With LDA, we obtain for tetragonal HgNaSbS4 (space group I-4) a calculated smallest direct gap of 1.527 eV.
With vdW-DF-cx+SOC, we obtain for rhombohedral GaMn2B6 (space group R-3m) a net magnetic moment of 0.60 μB/atom.
Calculations on monoclinic In2CdGeSbAs3 (space group Cm) (+1.5% [010] uniaxial strain) with r2SCAN yield a longest distance from Sb to its first shell of neighbours of 2.808 Å and a mean transverse strain of -0.436 %.
With r²SCANh, we obtain for rhombohedral ScFeF6 (space group R-3) a volume of 14.0 Å³/atom.
With HSE06, we obtain for hexagonal magnesium cyanamide (space group P63/mmc) (-2.4% [1-100] uniaxial strain) a calculated smallest direct gap of 5.314 eV, an energy relative to the unstrained cell of 2.913 meV/atom and a uniaxial stress, positive in tension of -3.373 GPa.
Calculations on monoclinic Ba2CN2Cl2 (space group C2/m) with N12 yield a mean electron effective mass of 0.52 m_e.
With PBEsol, we obtain for TaTi2CN2 (space group Cm) a formation energy of -1.09 eV/atom.
With SevenNet-l3i5 (machine-learned potential), we obtain for triclinic Ni3Ru3W2MoNb3 (space group P-1) (remark: doubtful: it relaxed to a cell whose proportions differ from the given one's by over 8%) a formation energy of -0.10 eV/atom.
Calculations on TiIrGe (space group P-6m2) with HSE06 yield a density of states within about 0.2 eV of the Fermi level of 0.493 states/eV per atom, a mean Fermi velocity of 5.688 10⁵ m/s, a shear modulus (Hill average) of 88.17 GPa, a Young's modulus (Hill average) of 233.3 GPa, an elastic constant C11 of 405.1 GPa and an elastic constant C12 of 238.8 GPa.
With HSE06, we obtain for tetragonal MoTaN (space group P4/nmm) a volume of 12.2 Å³/atom. Measurements on MoTaN (P4/nmm) find a volume of 12.34 Å³/atom (diffraction).
Calculations on hexagonal AuAgNa2Te2 (space group P-6m2) with HSE06 yield a density of states within about 0.2 eV of the Fermi level of 0.020 states/eV per atom, a shear modulus (Hill average) of 11.29 GPa, a Young's modulus (Hill average) of 30.20 GPa, an elastic constant C11 of 88.81 GPa, an elastic constant C12 of 59.11 GPa and an elastic constant C13 of 10.88 GPa.
Calculations on tetragonal Al2Ru (space group I4/mmm) (+1.5% [001] uniaxial strain) with PET-OMAD-S (machine-learned potential) yield a volume of 13.8 Å³/atom.
With PET-OMat-S (machine-learned potential), we obtain for orthorhombic SnAg2GeTe4 (space group Fmm2) (remark: without LO-TO splitting) a highest zone-center phonon frequency of 202 cm-1.
With rVV10, we obtain for orthorhombic Au2Ag2TeSe (space group Cmm2) (remark: doubtful: the cell and its end members may not have kept one structure) an energy of mixing from Ag4TeSe and Au4TeSe in the P4mm structure of -33.03 meV/atom.
With r2SCAN, we obtain for triclinic SnK2Se3 (space group P-1) a longest distance from Se to its first shell of neighbours of 2.623 Å.
Calculations on trigonal B3P2Sb (space group P3m1) with PET-OMAD-S (machine-learned potential) yield a formation energy of -0.05 eV/atom.
Calculations on TaW2Mo (space group Immm) (at 8 GPa) with PET-OMAD-S (machine-learned potential) yield a lowest optical phonon at the zone centre (negative if imaginary) of 148.8 cm⁻¹.
Calculations on trigonal Si3Ge2Sn (space group P3m1) with HSE06 (remark: doubtful: it includes the strain energy of another functional's geometry) yield a formation energy of 0.10 eV/atom.
With LAK, we obtain for hexagonal Cu2Pt3Ba (space group P6/mmm) a formation energy of -0.61 eV/atom.
Calculations on α-Hg3S2Cl2 with r2SCAN (remark: without LO-TO splitting) yield a highest zone-center phonon frequency of 311 cm-1.
Calculations on CsZn4P2As (space group P4/mmm) (on the lattice of CsCd4P2As) with HSE06 yield a calculated band gap of 0.00 eV.
Calculations on SrIrCuZn (space group R3m) with HSE06 yield a density of states within about 0.2 eV of the Fermi level of 0.317 states/eV per atom and a mean Fermi velocity of 6.158 10⁵ m/s.
Calculations on hexagonal PtRu7 (space group P-6m2) with PBEsol yield a volume of 13.5 Å³/atom.
Calculations on monoclinic Rb4TeSeS4 (space group Cm) with r2SCAN yield a formation energy of -0.99 eV/atom.
With HSE06, we obtain for orthorhombic B3N2P (space group Imm2) ((100) in-plane biaxial strain of -0.5%) a calculated smallest direct gap of 1.707 eV.
With HSE06, we obtain for trigonal AlYPAs (space group P3m1) a calculated band gap of 1.88 eV.
With r²SCAN+D3(BJ), we obtain for Be4CdSSe4 (space group Imm2) (remark: doubtful: it includes the strain energy of another functional's geometry) a formation energy of -0.90 eV/atom.
Calculations on omega-phase titanium (+2.4% strain along the [1-100] axis, no transverse cell relaxation) with rSCAN yield a mean Fermi velocity of 2.055 10⁵ m/s.
With r2SCAN, we obtain for CaC2-type yttrium dicarbide (+2% [110] uniaxial strain) a density of states within about 0.2 eV of the Fermi level of 0.247 states/eV per atom, a mean Fermi velocity of 9.478 10⁵ m/s, an energy relative to the unstrained cell of 3.392 meV/atom and a uniaxial stress, positive in tension of 3.763 GPa.
With PBEsol, we obtain for Mg2CdZnTe4 (space group Amm2) a mean electron effective mass of 0.13 m_e.
Calculations on SiC (space group Imm2) (at 10 GPa) with HSE06 yield a volume of 10.3 Å³/atom. As measured, SiC (R3m) at ambient pressure has a volume of 10.35 Å³/atom (diffraction).
Calculations on Li7O2Cl3 (space group I4/mmm) with PBEsol yield a volume of 12.3 Å³/atom.